Calculated properties

Q: What does r2SCAN+U give for Li2RaCoO4 (#121)?
A: The maximum atomic magnetic moment μ_max is 3.01 μB, the saturation magnetic polarisation Js is 0.53 T and the energy by which FM order is favored over the best competing order is 10 meV per magnetic atom.

Task: estimate the r2SCAN+U+rVV10 result for CrSbO4 (#109).
Answer: V/N 11 A^3/atom

Experimentally, FeSO4 (Cmcm) has a density of 3.65 g/cm³ (α, CrVO4 type, powder, X-ray density).
Q: What does PBE give for alpha-FeSO4 (Cmcm)?
A: The mass per unit volume is 3.47 g cm⁻³ and the E_coh per atom is 4.61 eV atom⁻¹.

Task: estimate the r2SCAN+rVV10 result for Li3AgGe (#194).
Answer: V/N 17 A^3/atom

Q: What does PBE give for Cr3Mn3BP2 (P-62m)?
A: The net spin moment is 0.6 μ_B/atom.

Task: estimate the HSE06 result for Na6Si2O6(O2) (#1).
Answer: calculated E_gap 4.5 eV

Task: estimate the HSE06 result for Rb2PbF6 (#225).
Answer: calculated lowest direct bandgap 5.63 eV

Q: What does HSEsol give for AlSi4C4N (#160)?
A: The calculated E_gap is 2.5 eV.

Q: What does HSE06+D3 give for tetragonal BiOI?
A: The formation energy per atom is -1.0 eV atom⁻¹.

Task: estimate the GW (G0W0 from r2SCAN) result for AcAgO2 (#166).
Answer: calculated E_gap 4.3 eV

Q: What does HSE06 give for FrCaI3 (#194)?
A: The calculated lowest direct bandgap is 4.35 eV.

When SnCl2 (Pnma) is measured, the volume is 26.49 Å³/atom (diffraction).
Task: estimate the r2SCAN result for SnCl2 (#14).
Answer: V/N 32 A^3/atom

Task: estimate the r2SCAN+rVV10 result for HfAuAl (#216).
Answer: V/N 20 A^3/atom

Task: estimate the r2SCAN result for Sc3Sn2 (Pnma) (remark: the magnetic order is undecided).
Answer: net spin moment 0.2 μ_B/atom

Task: estimate the a fit to the RPA's screening (on r2SCAN's bands) result for Ba3Tm2S6 (#167).
Answer: screening wavenumber 1.25 Å⁻¹

Q: What does r2SCAN give for Ba2Mg2PtZn5 (#99)?
A: The mass per unit volume is 5.96 g cm⁻³, the E_coh per atom is 2.36 eV atom⁻¹ and the density of states at the Fermi energy is 0.58 per eV per atom.

Task: estimate the r2SCAN result for K2Mn3S4 (#12).
Answer: maximum atomic magnetic moment μ_max 4.02 μB, saturation magnetic polarisation Js 0.00 T and energy by which FM order is favored over the best competing order -300 meV per magnetic atom

Q: What does HSE06 give for B2SO6 (#5)?
A: The calculated E_gap is 8.5 eV.

Q: What does r2SCAN+rVV10 give for NaBiO2 (#6)?
A: The formation energy per atom is -1.5 eV atom⁻¹.

Q: What does PBE give for Cs2TlMnF6 (Fm-3m)?
A: The V/N is 21 A^3/atom.

Task: estimate the an optimally tuned hybrid (PBE-based) result for WMo2Se6 (#189).
Answer: tuned short-range exact-exchange admixture 7.4 % and mean-square spread of the Wannier orbital chosen for optimal tuning 4.38 Å²

Q: What does r2SCAN+rVV10 give for U2O3Cl4 (#12)?
A: The B0 is 41 GPa.

Task: estimate the r2SCAN result for Ni3B (#62).
Answer: mismatch between the occupied parts of the Ni d band and the copper d band 0.93 eV

Task: estimate the r2SCAN result for cubic CsSrCl3.
Answer: optical dielectric constant calculated with r2SCAN 2.48

Task: estimate the r2SCAN+rVV10 result for BaZnF4 (#36).
Answer: mass per unit volume 5.33 g cm⁻³, decomposition energy ΔEd (compound minus competing phases) 6 meV per atom and E_coh per atom 4.69 eV atom⁻¹

Q: What does r2SCAN+rVV10 give for Gd4SbSe3 (#139) (remark: the magnetic order is undecided)?
A: The maximum atomic magnetic moment μ_max is 7.07 μB, the saturation magnetic polarisation Js is 0.00 T, the modulus of the electron spin polarization P(EF) is 0.0 % and the energy by which FM order is favored over the best competing order is -38 meV per magnetic atom.

Task: estimate the r2SCAN+rVV10 result for Cs2TiI6 (Fm-3m).
Answer: V/N 41 A^3/atom

Q: What does r2SCAN give for Li2Cu2Co5O10 (#164)?
A: The calculated E_gap is 0.0 eV.

Q: What does r2SCAN+rVV10 give for Ag2NiCl6 (#12)?
A: The formation energy per atom is -0.7 eV atom⁻¹.

Q: What does PBE give for Ti3Os2Cu3 (#123)?
A: The mass per unit volume is 10.54 g cm⁻³, the decomposition energy ΔEd (compound minus competing phases) is 40 meV per atom, the E_coh per atom is 5.77 eV atom⁻¹ and the density of states at the Fermi energy is 0.59 per eV per atom.

Q: What does r2SCAN give for NaCuSe (#194)?
A: The mass per unit volume is 4.60 g cm⁻³, the decomposition energy ΔEd (compound minus competing phases) is 25 meV per atom and the E_coh per atom is 3.23 eV atom⁻¹.

In the lab, CoFe2O4 (Fd-3m) shows a Curie temperature of 790 K (inverse spinel).
Q: What does r2SCAN+U fit to orders, Monte Carlo give for cubic spinel CoFe2O4 (transition: Curie)?
A: The Curie temperature TC by total-energy mapping is 283 K.